Computed values

At the HSE level, monoclinic Cd1 Cu2 S1 Se3 Si1 in No. 8 shows a formation enthalpy of -0.56 eV per atom. According to r²SCAN, rutile-type RhO2 has a formation enthalpy of -0.97 eV per atom. Measurements on it find a formation enthalpy of -245 kJ/mol (extrapolated from measurements at 850 to 1,050 K, at 298 K, from a solid-state electrochemical cell's emf). According to r²SCAN, tetragonal In2 Mg2 Pd1 in No. 139 has a formation enthalpy of -0.34 eV per atom. According to r2SCAN+U, rhombohedral B2 Cr1 In1 O6 in No. 148 has a formation enthalpy of -2.46 eV per atom. At the r²SCAN level, PtBiSb in P213 shows a formation enthalpy of -0.39 eV per atom. According to r²SCAN, orthorhombic Al1 Gd3 O6 in No. 36 has a formation enthalpy of -3.64 eV per atom. According to optB86b-vdW, orthorhombic Ca1 Pb1 Sr1 in No. 62 has a formation enthalpy of -0.64 eV per atom. According to r²SCAN, Ba2AuCd5 in Amm2 has a formation enthalpy of -0.36 eV per atom. According to r²SCAN, monoclinic Mn1 Pt1 Sb6 in No. 12 has a formation enthalpy of -0.21 eV per atom. At the r²SCAN level, Zr3Cu4Si4 in Immm shows a formation enthalpy of -0.62 eV per atom. According to r2SCAN+rVV10, orthorhombic Cs1 Hg1 S3 Tm1 in No. 63 has a formation enthalpy of -1.53 eV per atom. According to r²SCAN, orthorhombic Sn1 Ta1 Ti2 in No. 63 has a formation enthalpy of -0.30 eV per atom. At the HSE06+D3 level, Au2(SeO3)2(SeO4) in Cmc21 shows a formation enthalpy of -0.38 eV per atom. At the HSE06+D3 level, trigonal Ag1 Sb4 Te7 in No. 164 shows a formation enthalpy of -0.12 eV per atom. At the r2SCAN+U level, monoclinic Cr2 Fe5 Li5 O12 in No. 5 shows a formation enthalpy of -1.99 eV per atom. At the r2SCAN+rVV10 level, hexagonal Ba2 Cu1 Rh1 in No. 194 shows a formation enthalpy of -0.17 eV per atom.